1. Zr<sub>7</sub>O<sub>11</sub>N<sub>2</sub> in P1: r²SCAN dominant Raman mode frequency 106 1/cm, integrated intensity of the strongest Raman line as a percentage of the total 5, Raman efficiency of the strongest peak 63 ×10⁻⁹ per cm per sr, combined scattering efficiency of all Raman-active modes 1400 ×10⁻⁹ per cm per sr, average electronic dielectric constant 5.54
2. La3BeCrS7 in P63, at 600 K: r²SCAN phonon thermal conductivity along the a axis 1.1 W/m-K, b-direction phonon thermal conductivity k<sub>ph</sub> 1.1 W/m-K, κ<sub>lat</sub> (c axis) 1.9 W/m-K
3. kermesite (Sb<sub>2</sub>OS<sub>2</sub>): r2SCAN+rVV10 V/N 22.3 Å³ per atom [experiment: volume 21.36 Å³/atom (diffraction)]
4. Ca2YNbO6 in P21/c: r²SCAN avg. on-site spring constant k of Ca 119 N/m, avg. on-site spring constant k of Y 256 N/m, avg. on-site spring constant k of Nb 438 N/m, avg. on-site spring constant k of O 175 N/m
5. NiCrO(PO4) in C2/c, at 600 K: r2SCAN+U median mean free path of heat carriers 17 nm, median velocity of the phonons responsible for heat conduction 4.0 km s⁻¹, median phonon scattering time for heat-carrying modes 4.5 ps
6. NaCuSe in P4/nmm: r2SCAN+SOC (remark: The undoped crystal's own electrons and holes change the coefficient by 10 μV/K or more up to 10¹⁸ per cm³ at 600 K and up to 10¹⁹ at 900 K, and the second set's often at heavier doping and lower temperature too. Those values, of which some even have their sign reversed, hang on the gap, and on giving electrons and holes the same relaxation time. r2SCAN usually makes a gap too narrow. HSE06 gives these bands a gap of 1.16 eV) number density of carriers of each sign without doping at room temperature 2.2e+14 cm⁻³, number density of carriers of each sign without doping at 600 K 1.4e+17 cm⁻³, number density of carriers of each sign without doping at 900 K 1.7e+18 cm⁻³
7. CsMnO<sub>4</sub> in Pnma, conduction-band electrons: r2SCAN+SOC (remark: The electrons are so heavy that they may hop rather than move in bands, which the calculation assumes) maximum PF/τ at room temperature 8.8 ×10¹⁰ W/(m K² s), maximum PF/τ at 600 K 9.0 ×10¹⁰ W/(m K² s), maximum PF/τ at 900 K 7.5 ×10¹⁰ W/(m K² s)
8. Ag<sub>4</sub>HgGe<sub>2</sub>S<sub>7</sub> in Cc: r²SCAN (remark: signs depend on the cell's orientation) d11 coefficient -0.5 pC/N, d12 coefficient -7.5 pC/N, d13 coefficient 5.5 pC/N, d15 coefficient 10.6 pC/N, d24 coefficient -13.2 pC/N, d26 coefficient -26.8 pC/N
9. InSe<sub>3</sub> in P1, at T = 300 K: r2SCAN+rVV10 κ<sub>L</sub> 1.4 W/m-K, isotopically pure lattice thermal conductivity 1.4 W/m-K, polycrystalline lattice thermal conductivity (100 nm grain size) 1.1 W/m-K, lattice thermal diffusivity (D<sub>lat</sub>) 1.0 mm²/s, isochoric heat capacity Cv 1.38 MJ/(m³ K), heat-capacity-weighted mean anharmonic linewidth relative to frequency (%) 1.9
10. Ruddlesden-Popper Sr<sub>2</sub>SnO<sub>4</sub> in I4/mmm, hole carriers: HSE06+SOC absolute Seebeck coefficient S(T = 900 K) at doping level N = 1e+18 cm⁻³ 780 μV K⁻¹, absolute Seebeck coefficient S(T = 900 K) at doping level N = 1e+19 cm⁻³ 582 μV K⁻¹, absolute Seebeck coefficient S(T = 900 K) at doping level N = 1e+20 cm⁻³ 384 μV K⁻¹, absolute Seebeck coefficient S(T = 900 K) at doping level N = 1e+21 cm⁻³ 195 μV K⁻¹
11. CeSF in P4/nmm: r2SCAN+U and PBEsol+U ε<sub>∞</sub> 6.00, ionic contribution to the dielectric constant 13.5, refr. index 2.45, linear birefringence 0.326, sub-bandgap reflectance 0.177, electronic polarizability 8.32 Å³ per formula unit [experiment: refractive index 2.03 (tetragonal, PbFCl type, least principal value, immersion)]
12. omeiite (OsAs<sub>2</sub>) in Pnnm: r²SCAN ΔH<sub>f</sub> -0.28 eV atom⁻¹
13. Bi<sub>2</sub>W<sub>3</sub>O<sub>10</sub>(TeO<sub>3</sub>)<sub>2</sub> in C2/c: HSE ε<sub>∞</sub> 4.92, refr. index 2.22, linear birefringence 0.097, sub-bandgap reflectance 0.143, electronic polarizability 43.3 Å³ per formula unit
14. CdIn<sub>4</sub>P<sub>4</sub>Se in R3m: r2SCAN+rVV10 and r2SCAN square of the largest thickness-shear coupling factor k 0.2 %, largest effective transverse piezoelectric coefficient of a clamped film 0.09 C/m2, largest piezoelectric energy harvesting (PEH) figure of merit 0.1 GPa
15. Zn₂CoWO₆ in R3, temp. 300 K: r2SCAN+U cubic anharmonicity of the forces at classical thermal amplitudes as a percentage of the harmonic term 17, percent of heat-carrying phonon scattering due to four-phonon processes 14, coherence contribution to lattice thermal conductivity in percent 20
16. BiGe5Te4 in I4/mmm: r2SCAN+rVV10 DOS at E<sub>F</sub> with SOC 0.19 per eV per atom
17. Mg2Ti3O8 in C2/m: r²SCAN avg. on-site spring constant k of Mg 110 N/m, avg. on-site spring constant k of Ti 366 N/m, avg. on-site spring constant k of O 217 N/m
18. Al<sub>3</sub>CrO<sub>6</sub> in Pc, at T = 600 K: r2SCAN+U phonon thermal conductivity along the a axis 12 W/m-K, b-direction phonon thermal conductivity k<sub>ph</sub> 11 W/m-K, κ<sub>lat</sub> (c axis) 11 W/m-K
19. BaAu<sub>2</sub>SnS<sub>4</sub> in C222<sub>1</sub>, hole carriers: HSE06+SOC absolute Seebeck coefficient S(T = 300 K) at doping level N = 1e+18 cm⁻³ 408 μV K⁻¹, absolute Seebeck coefficient S(T = 300 K) at doping level N = 1e+19 cm⁻³ 217 μV K⁻¹, absolute Seebeck coefficient S(T = 300 K) at doping level N = 1e+20 cm⁻³ 69 μV K⁻¹
20. simmonsite (Na<sub>2</sub>LiAlF<sub>6</sub>), hole carriers: r2SCAN+SOC (remark: The holes are so heavy that they may hop rather than move in bands, which the calculation assumes) maximum PF/τ at room temperature 12 ×10¹⁰ W/(m K² s), maximum PF/τ at 600 K 11 ×10¹⁰ W/(m K² s), maximum PF/τ at 900 K 11 ×10¹⁰ W/(m K² s)
21. ceria (CeO<sub>2</sub>), at T = 300 K: r²SCAN κ<sub>L</sub> 14 W/m-K, isotopically pure lattice thermal conductivity 14 W/m-K, polycrystalline lattice thermal conductivity (100 nm grain size) 11 W/m-K, lattice thermal diffusivity (D<sub>lat</sub>) 5.4 mm²/s, isochoric heat capacity Cv 2.56 MJ/(m³ K), heat-capacity-weighted mean anharmonic linewidth relative to frequency (%) 2.2 [experiment: thermal conductivity 12 W/(m K) (fluorite)]
22. GaGeSe in R-3m: r2SCAN and r2SCAN+rVV10 total (electronic + ionic) dielectric constant 10.8
23. LaYO<sub>3</sub> in Ibca: r²SCAN ω<sub>LO</sub>,max 589 1/cm
24. NaMnBi in P4/nmm: r2SCAN+rVV10 and HSE06 frequency of the strongest IR mode 156 1/cm, maximum IR mode intensity 110 km/mol, total infrared intensity 320 km/mol, ω<sub>LO</sub>,max 198 1/cm